Simulation summary

## Pd2PtSe6 (palladium platinum selenide) (space group No. 148)
r2SCAN+rVV10 results
density: 8.066 g/cm³
mean distance to the nearest neighbour: 2.516 Å
lattice constant a: 6.490 Å
lattice constant c: 14.93 Å
mean distance from Pd to its 6 nearest neighbours: 2.524 Å
mean distance from Pt to its 6 nearest neighbours: 2.514 Å

## Nb-Ru compound NbRu (space group No. 65)
r2SCAN meta-GGA results
density: 10.21 g/cm³
mean distance to the nearest neighbour: 2.706 Å
lattice constant a: 6.151 Å
lattice constant b: 6.765 Å
lattice constant c: 3.031 Å
mean distance from the Nb site to its 14 nearest neighbours: 2.927 Å

## K2Na2HfTe4 (potassium sodium hafnium telluride) (space group No. 21)
r2SCAN meta-GGA results
density: 3.563 g/cm³
mean distance to the nearest neighbour: 3.021 Å
lattice constant a: 7.037 Å
lattice constant b: 14.97 Å
lattice constant c: 7.193 Å
mean distance from the K site to its 14 nearest neighbours: 4.276 Å

## Sc-Co-Al-Ga compound Sc3CoAl3Ga2 (space group No. 189)
r2SCAN meta-GGA results
density: 4.503 g/cm³
mean distance to the nearest neighbour: 2.604 Å
lattice constant a: 6.607 Å
lattice constant c: 4.040 Å
mean distance from the Ga site to its 9 nearest neighbours: 2.763 Å

## AsH (space group No. 11)
rev-vdW-DF2 results
density: 3.708 g/cm³
lattice constant b: 3.797 Å
lattice constant c: 4.334 Å
β of the conventional cell: 101.8 °
mean distance from the As site to its first shell of neighbours: 1.538 Å

## Sc2HfSe4 (scandium hafnium selenide) (space group No. 65)
r2SCAN meta-GGA results
density: 6.162 g/cm³
mean distance to the nearest neighbour: 2.692 Å
lattice constant a: 7.750 Å
lattice constant b: 10.72 Å
lattice constant c: 3.790 Å
mean distance from the Se site to its first shell of neighbours: 2.704 Å

## Zr2VWCo2Si4 (space group No. 21)
r2SCAN meta-GGA results
density: 7.180 g/cm³
mean distance to the nearest neighbour: 2.464 Å
lattice constant a: 5.303 Å
lattice constant b: 10.65 Å
lattice constant c: 5.304 Å
mean distance from W to its 8 nearest neighbours: 2.538 Å

## ScMg2Sb (space group P4/mmm)
DFT (PBEsol) results
density: 4.197 g/cm³
mean distance to the nearest neighbour: 3.054 Å
lattice constant a: 4.318 Å
lattice constant c: 4.568 Å
mean distance from the Mg site to its 12 nearest neighbours: 3.113 Å

## ScPdSi (space group Pnma)
DFT (PBEsol) results
density: 6.161 g/cm³
mean distance to the nearest neighbour: 2.569 Å
lattice constant a: 6.512 Å
lattice constant b: 3.974 Å
lattice constant c: 7.477 Å
mean distance from the Sc site to its 15 nearest neighbours: 3.043 Å
experiment: a = 6.558, b = 4.07, c = 7.416 Å (orthorhombic TiNiSi type, 300 K, powder X-ray diffraction, on the paper's own axes)

## TiWSi (titanium tungsten silicide) (space group No. 129)
r2SCAN meta-GGA results
density: 9.217 g/cm³
mean distance to the nearest neighbour: 2.574 Å
lattice constant a: 3.676 Å
lattice constant c: 6.929 Å
mean distance from the W site to its 8 nearest neighbours: 2.625 Å

## La2Ru2SiGe (space group Imma)
r2SCAN meta-GGA results
density: 7.330 g/cm³
mean distance to the nearest neighbour: 2.659 Å
lattice constant a: 6.067 Å
lattice constant b: 6.071 Å
lattice constant c: 14.29 Å
mean distance from Ge to its 4 nearest neighbours: 2.518 Å

## BaAu4Sb (barium gold antimonide) (space group No. 216)
DFT (PBEsol) results
density: 13.28 g/cm³
mean distance to the nearest neighbour: 3.011 Å
lattice constant a: 8.060 Å
mean distance from the Ba site to its 16 nearest neighbours: 3.379 Å

## Fe-Co-Pd compound FeCo3Pd2 (space group No. 10)
DFT (PBEsol) results
density: 10.15 g/cm³
mean distance to the nearest neighbour: 2.471 Å
lattice constant a: 4.425 Å
lattice constant b: 2.621 Å
lattice constant c: 6.297 Å
β of the conventional cell: 93.53 °

## Be3Mg2CdSe6 (space group C2)
r2SCAN meta-GGA results
density: 4.203 g/cm³
mean distance to the nearest neighbour: 2.357 Å
lattice constant a: 12.80 Å
lattice constant b: 5.489 Å
lattice constant c: 7.977 Å
β of the conventional cell: 111.1 °

## Lu2TaNbO8 (lutetium tantalum niobium oxide) (space group No. 82)
r2SCAN meta-GGA results
density: 8.765 g/cm³
mean distance to the nearest neighbour: 1.946 Å
lattice constant a: 5.134 Å
lattice constant c: 10.81 Å
mean distance from Nb to its 4 nearest neighbours: 1.877 Å
mean distance from Ta to its 4 nearest neighbours: 1.879 Å

## Ag2PbSiS2Se2 (space group No. 42)
HSE06 hybrid DFT results
density: 5.549 g/cm³
mean distance to the nearest neighbour: 2.377 Å
lattice constant a: 7.973 Å
lattice constant b: 9.204 Å
lattice constant c: 10.98 Å
mean distance from the Pb site to its 4 nearest neighbours: 2.905 Å

## Sr-Au-Ga compound Sr2Au3Ga (space group No. 25)
DFT (PBEsol) results
density: 9.420 g/cm³
mean distance to the nearest neighbour: 2.815 Å
lattice constant a: 4.041 Å
lattice constant b: 4.572 Å
lattice constant c: 7.974 Å
mean distance from the Sr site to its 12 nearest neighbours: 3.335 Å

## magnetite (Fe3O4) (space group No. 227), -3% uniaxial strain along [001]
r2SCAN meta-GGA results
density: 5.133 g/cm³
mean distance to the nearest neighbour: 1.953 Å
shortest distance from Fe to its first shell of neighbours: 1.919 Å
longest distance from Fe to its first shell of neighbours: 2.067 Å
mean transverse strain: 1.179 %
experiment: unstrained Fe3O4 (magnetite, inverse spinel, Fd-3m): density = 5.18 g/cm³

## Mg2AlNO2 (space group No. 36)
r2SCAN meta-GGA results
density: 2.951 g/cm³
mean distance to the nearest neighbour: 1.894 Å
lattice constant a: 9.523 Å
lattice constant b: 5.606 Å
lattice constant c: 5.127 Å
mean distance from the Mg site to its 4 nearest neighbours: 2.011 Å

## HfFe5S6 (hafnium iron sulfide) (space group No. 162)
r2SCAN meta-GGA results
remark: not the ground state
density: 6.380 g/cm³
mean distance to the nearest neighbour: 2.362 Å
lattice constant a: 5.943 Å
lattice constant c: 5.532 Å
mean distance from Hf to its 6 nearest neighbours: 2.550 Å
mean distance from Fe to its 6 nearest neighbours: 2.395 Å

## Zr-Cu-In compound Zr2Cu3In2 (space group No. 166)
r2SCAN meta-GGA results
density: 7.747 g/cm³
mean distance to the nearest neighbour: 2.716 Å
lattice constant a: 4.462 Å
lattice constant c: 22.47 Å
mean distance from the Cu site to its first shell of neighbours: 2.905 Å

## ordered Ge0.25Sn0.75O2 (space group No. 47)
r2SCAN meta-GGA results
density: 6.715 g/cm³
mean distance to the nearest neighbour: 1.991 Å
lattice constant a: 3.133 Å
lattice constant b: 6.596 Å
lattice constant c: 6.663 Å
mean distance from the Ge site to its 6 nearest neighbours: 1.964 Å

## Ga6Sb3SeS2 (space group C2/m)
DFT (PBEsol) results
density: 6.194 g/cm³
mean distance to the nearest neighbour: 2.685 Å
lattice constant a: 6.600 Å
lattice constant b: 11.39 Å
lattice constant c: 6.965 Å
β of the conventional cell: 108.5 °

## Fe3As2 (iron arsenide) (space group No. 164)
DFT (PBEsol) results
density: 8.295 g/cm³
mean distance to the nearest neighbour: 2.296 Å
lattice constant a: 3.800 Å
lattice constant c: 5.081 Å
mean distance from the Fe site to its first shell of neighbours: 2.353 Å